DFT results

Task: estimate the PET-OMAD-S (machine-learned potential) result for Pb2Si4C3Ge3 (space group P3m1, no. 156).
Answer: formation energy 0.61 eV per atom

Task: estimate the SevenNet-l3i5+D3(BJ) (machine-learned potential) result for RbH8GaN4 (space group P4/n, no. 85).
Answer: formation energy -0.44 eV per atom

Q: What does r²SCAN give for HfSiO4 (space group P-4m2, no. 115) (remark: doubtful: it includes the strain energy of another functional's geometry)?
A: The formation energy is -2.90 eV per atom.
Measurements on HfSiO4 (I41/amd) find a formation enthalpy of -2050 kJ/mol (powder, 298 K, drop solution calorimetry).

Task: estimate the PBEsol result for ZrTiN2 (space group C2, no. 5).
Answer: formation energy -1.87 eV per atom

Task: estimate the r²SCAN result for Ti3Mo3C2P4 (space group P-3m1).
Answer: formation energy -0.69 eV per atom

Task: estimate the MACE-MPA-0+D3(BJ) (machine-learned potential) result for LaSc2N3 (space group P-3m1).
Answer: formation energy -1.79 eV per atom

Task: estimate the r2SCAN+D3(BJ) result for TaZrS4 (space group P2/m).
Answer: formation energy -1.53 eV per atom

Task: estimate the PBEsol result for Ba2CdHgS4 (space group Pmn21).
Answer: formation energy -1.27 eV per atom

Q: What does PBE give for Cs2CuBiI6 (space group P4/mmm, no. 123)?
A: The formation energy is -0.92 eV per atom.

Task: estimate the PET-OMat-S (machine-learned potential) result for BaSnPCl (space group R3m, no. 160).
Answer: formation energy -1.22 eV per atom

Q: What does LDA give for BaSrZr2O6 (space group Pmm2, no. 25)?
A: The formation energy is -3.86 eV per atom.

Task: estimate the PBE+D3(BJ) result for V2SSe2Te (space group P3m1, no. 156).
Answer: formation energy -0.65 eV per atom

Q: What does LDA give for CsTlClBr (space group P4mm, no. 99)?
A: The formation energy is -1.59 eV per atom.

Q: What does PET-MAD-S 1.6 (machine-learned potential) give for TaP (space group P63mc, no. 186) (remark: doubtful: it relaxed to a cell whose proportions differ from the given one's by over 8%)?
A: The formation energy is -0.13 eV per atom.

Task: estimate the PBEsol result for Ti2NF2Cl (space group Pmmm).
Answer: formation energy -2.36 eV per atom

Q: What does LDA give for CsNaMgSe2 (space group P-4m2, no. 115)?
A: The formation energy is -0.83 eV per atom.

Q: What does PBEsol give for Sc3In2Al3N8 (space group C2/m, no. 12)?
A: The formation energy is -1.13 eV per atom.

Task: estimate the revPBE+D3(BJ) result for B5P4Sb (space group Imm2, no. 44) (remark: doubtful: it includes the strain energy of another functional's geometry).
Answer: formation energy -0.25 eV per atom

Task: estimate the SevenNet-l3i5 (machine-learned potential) result for ZrGe2SiO8 (space group P3).
Answer: formation energy -2.26 eV per atom

Task: estimate the r²SCAN result for Pb2ZrSnO6 (space group Cm, no. 8).
Answer: formation energy -2.19 eV per atom

Q: What does PBE give for Dy6Mn23Ge (space group Fm-3m, no. 225)?
A: The formation energy is 0.05 eV per atom.

Task: estimate the r²SCAN result for Au8Sb3As (space group P4mm, no. 99) (remark: doubtful: it includes the strain energy of another functional's geometry).
Answer: formation energy 0.11 eV per atom

Q: What does r2SCAN+rVV10 give for Mn2RuNbO6 (space group R3, no. 146) (remark: not the ground state; doubtful: it includes the strain energy of another functional's geometry)?
A: The formation energy is -2.02 eV per atom.

Task: estimate the PBEsol result for InAsOF5 (space group C2/m, no. 12).
Answer: formation energy -2.00 eV per atom

Task: estimate the PBEsol result for Sn2SSe (space group Pmmn, no. 59).
Answer: formation energy -0.45 eV per atom

Task: estimate the PBE result for YInSi2O7 (space group C2).
Answer: formation energy -2.75 eV per atom

Task: estimate the PBE+D3(BJ) result for Na3Cl2Br (space group Immm, no. 71) (remark: doubtful: it includes the strain energy of another functional's geometry).
Answer: formation energy -1.90 eV per atom

Task: estimate the PBE result for FeCo3Si4 (space group R3) (remark: doubtful: it includes the strain energy of another functional's geometry).
Answer: formation energy -0.54 eV per atom

Q: What does r²SCAN give for Si8C3Ge5 (space group Pm, no. 6)?
A: The formation energy is 0.48 eV per atom.

Task: estimate the r²SCAN result for W3MoSe4Te4 (space group P3m1, no. 156) (remark: doubtful: it includes the strain energy of another functional's geometry).
Answer: formation energy -0.37 eV per atom

Q: What does PBEsol give for B2 FeSi?
A: The formation energy is -0.60 eV per atom.
In the lab, FeSi (P213) shows a formation enthalpy of -0.4073 eV/atom (298 K, calorimetry by Jounel et al.).

Q: What does PBEsol give for BaReSbBi (space group I4/mmm, no. 139)?
A: The formation energy is -0.01 eV per atom.